DFT results

| formula | symmetry | case | method | remark | result | experiment |
|---|---|---|---|---|---|---|
| Ga2TiO2 | Cm | - | r2SCAN meta-GGA | the magnetic order is undecided | magnetization M 0.05 μB/atom | - |
| NbS | Pnma | - | r2SCAN meta-GGA | - | shear modulus G 79 GPa; Young's modulus of elasticity 196 GPa | - |
| InNbWN4 | Cm | - | r2SCAN meta-GGA | - | calculated bandgap energy 0.48 eV | - |
| La3Si3Sb | Cmcm | - | r2SCAN meta-GGA | - | formation energy per atom -0.83 eV/atom | - |
| AuTaSbS5 | P4/nmm | - | r²SCAN+rVV10 | - | ρ 5.26 g/cm3; formation energy ΔEcp relative to the most competing phases 310 meV atom⁻¹; cohesive energy 4.07 eV/atom; electronic DOS g(EF) 0.33 per eV per atom | - |
| MnFe6 | P-6m2 | - | r2SCAN meta-GGA | - | bulk modulus K 147 GPa | - |
| MgVSiO4 | Imma | (001) surface | r2SCAN meta-GGA | may be polar | surface formation energy 1.53 J/m^2 | - |
| La2FeRhO6 | P21/c | - | r²SCAN+U | - | ρ 7.17 g/cm3; formation energy ΔEcp relative to the most competing phases -2 meV atom⁻¹ | - |
| rhombohedral Bi2Se3 | - | - | r²SCAN+rVV10 | - | formation energy per atom -0.44 eV/atom | formation enthalpy = -139.6 kJ/mol (powder, 298 K, EMF of concentration cells) |
| Ta2VO6 | P42/mnm | - | r²SCAN+U | not an altermagnet | current spin polarization along the optimal direction 0.00 %; maximal altermagnetic spin-splitting energy 0.00 eV; average altermagnetic spin splitting 0.000 eV | - |
| Ba3Mn2As2Te2 | R-3m | (10-17) surface | r2SCAN meta-GGA | - | E_vac − E_VBM 3.77 eV | - |
| LiYZrON2 | R3m | - | r²SCAN+rVV10 | - | bulk modulus K 135 GPa | - |
| InSi2Sb | P21 | - | r²SCAN+rVV10 | - | formation energy per atom -0.01 eV/atom | - |
| Ba2Zn11Mn2As2Te6Se6 | P-4m2 | - | r²SCAN+rVV10 | - | shear modulus G 26 GPa; Young's modulus of elasticity 68 GPa | - |
| AlSbO4 | R32 | - | derived from diffusion Monte Carlo on cohesion (with LDA's fixed nodes) and from the RPA on formation and cohesion (on r²SCAN's orbitals) | - | RPA underestimate of E_coh 0.32 eV/atom | - |
| MnCoB4 | Pmn21 | - | r2SCAN meta-GGA | - | magnetization M 0.00 μB/atom | - |